Calculated properties

compound	space group	case	theory	cell volume per atom [A^3/atom]	experiment
Ir$_6$Pb$_5$Ge	No. 155	-	r2SCAN	20	-
Fr$_2$NbSeCl$_5$	No. 107	-	r2SCAN+D3(BJ)-ATM	32	-
Ti$_3$STe$_5$	No. 156	-	r2SCAN+rVV10	26	-
Ba3Sr3P3ICl2	Cm	-1.2% biaxial strain in the (001) plane	PET-OMat-S (machine-learned potential)	35	-
SbBN$_2$	No. 115	-	PBEsol	10	-
Li$_2$O (lithium oxide)	No. 136	-	r2SCAN	9	Li2O (Fm-3m): volume = 8.22 Å³/atom (diffraction)
Hf$_2$TiS$_6$	No. 164	-2% biaxial strain parallel to (0001)	MACE-MPA-0+D3(BJ) (machine-learned potential)	20	-
GaAlAsSb	No. 25	-1.5% biaxial strain parallel to (001)	r2SCAN	25	-